formula	symmetry	system	method	remark	result	measured
intermetallic CeRuSn (001) surface	C2/m	d_slab = 14.4 Å	r2SCAN+SOC	doubtful: it includes the strain energy of another functional's geometry	surface energy σ 1.22 J/m^2	-
nickel copper sulfide Ni3Cu3S8	R-3m	neutral Cu-on-Ni antisite defect (CuNi), 28-site supercell	r2SCAN+rVV10	-	density of states within about 0.4 eV of the Fermi energy 0.630 states/eV per atom	-
Ruddlesden–Popper Sr3Ti2O7	I4/mmm	Mo incorporated on the Sr sublattice (MoSr) (12-fold site), Mo doping level: 16.7%	DFT (PBEsol)	-	total spin moment per cell 2 μB	-
PrMnSi	P4/nmm	-	v2-sregTM	-	density of states within about 0.2 eV of the Fermi energy 1.087 states/eV per atom; spin polarisation near the Fermi level 40.00 %; max. atomic spin moment ms 2.033 μB	PrMnSi (Pmmn): ordered moment 2.86 μB (for Mn, 2 K, neutron powder diffraction)
ruthenium chromium oxide RuCrO4	Cmmm	-	r2SCAN+rVV10	doubtful	density of states within about 0.2 eV of the Fermi energy 0.337 states/eV per atom; spin polarisation near the Fermi level 60.59 %; max. atomic spin moment ms 2.066 μB	-
europium ruthenium silicide EuRu2Si2	I4/mmm	-	DFT (r2SCAN)	-	calculated VBM–CBM gap 0.00 eV	-
TiMoCu	P4/nmm	Ta substituting for Ti, 1 in 8	r2SCAN-L	-	density of states within about 0.4 eV of the Fermi energy 0.573 states/eV per atom	-
FePd2Zn	P4/mmm	-	DFT (PBEsol)	-	incompressibility 181 GPa	-